NbBr4F (I4/m) / GW (G0W0@r2SCAN) / calculated electronic band gap: 2.94 eV
Na2Ca3Cl8 (Pmmm) / r2SCAN+rVV10 / volumetric mass density: 2.15 g/cm3 / cohesive energy (E_coh): 4.02 eV atom⁻¹
KMn2O3(OH) (P21/m) / r2SCAN+U+rVV10 / calculated minimum direct energy gap: 1.80 eV
P (I4/mmm) / optB86b-vdW / formation enthalpy: 0.20 eV atom⁻¹ [experiment: P (red): formation enthalpy = -18 kJ/mol (298 K)]
MnSiTe3 (R-3) / r2SCAN+rVV10 / average volume per atom: 28.1 Å³/atom
CuMn2Se4 (Fd-3m), transition: Curie / PBE force theorem, mean field / Curie point from molecular-field theory with force-theorem exchange constants: 226 K
Ni2FeAl (I4/mmm) / r2SCAN / formation enthalpy: -0.35 eV atom⁻¹
CoHfF6 (P-1) / r2SCAN+U / formation enthalpy: -3.43 eV atom⁻¹
TaVW (I4mm) / r2SCAN / bulk modulus B: 232 GPa
TlMn3AlO8 (R-3m) / r2SCAN / formation enthalpy: -2.12 eV atom⁻¹
MnPtGe (Pnma) / r2SCAN / average volume per atom: 16.2 Å³/atom
Ga2CrAsTe3 (P3m1) / r2SCAN+rVV10 / volumetric mass density: 5.75 g/cm3 / ΔE vs. competing phases: 9 meV per atom / cohesive energy (E_coh): 3.33 eV atom⁻¹
K5CuSb2 (R-3m) / PBE / formation enthalpy: -0.37 eV atom⁻¹
KOH·5H2O (Cmm2) / r2SCAN+rVV10 / calculated minimum direct energy gap: 5.29 eV
CeCo2P4 (I4/mmm) / r2SCAN / maximum local magnetic moment: 0.98 μ_B / magnetic polarization J: 0.00 T / absolute spin polarisation at the Fermi level: 0.0 % / energy change from FM to the most stable non-FM ordering: -104 meV per magnetic atom
CsPS3 (Immm) / r2SCAN / net spin moment: 0.00 μ_B/atom
KWF7 (Fmm2) / HSE06 / calculated minimum direct energy gap: 5.42 eV
CrSbS (P213) / r2SCAN / volumetric mass density: 5.67 g/cm3 / cohesive energy (E_coh): 3.47 eV atom⁻¹
Ti2PoO6 (P-31m) / r2SCAN / volumetric mass density: 6.22 g/cm3 / ΔE vs. competing phases: 3 meV per atom / cohesive energy (E_coh): 5.75 eV atom⁻¹
Lu2Y2AgAu3 (P-4m2) / r2SCAN / elastic shear modulus: 31 GPa / modulus of elasticity: 85 GPa
Fe4SiO5(PO4)F (Cc) / r2SCAN+U / maximum local magnetic moment: 3.93 μ_B / magnetic polarization J: 0.00 T / energy change from FM to the most stable non-FM ordering: -68 meV per magnetic atom
La2NiPtGe6 (P4mm) / r2SCAN / formation enthalpy: -0.71 eV atom⁻¹
TmAu3 (I4/mmm) / PBE (remark: 4f moments left out) / net spin moment: 0.00 μ_B/atom
Mn2Mo3O8 (P63mc) / r2SCAN+U / average volume per atom: 11.5 Å³/atom [experiment: volume = 11.48 Å³/atom (293 K, diffraction)]
potassium aluminum hydroxycarbonate (KAl(CO3)(OH)2) (Cmcm) / HSE06 / calculated electronic band gap: 7.02 eV
Mn3Fe2Ta2O12 (P1) / r2SCAN / formation enthalpy: -2.29 eV atom⁻¹
LiMg3S2Br3 (P3m1) / r2SCAN+rVV10 / average volume per atom: 21.7 Å³/atom
tricalcium tellurate (Ca3TeO6) (R3) / r2SCAN / net spin moment: 0.00 μ_B/atom
CsTcH8 (P21) / r2SCAN / net spin moment: 0.00 μ_B/atom
LiTiO2 (I41/amd) / r2SCAN / average volume per atom: 8.6 Å³/atom
LaAlSi (I-4m2) / r2SCAN / average volume per atom: 23.0 Å³/atom
TiP-type zirconium monoarsenide / r2SCAN / formation enthalpy: -1.33 eV atom⁻¹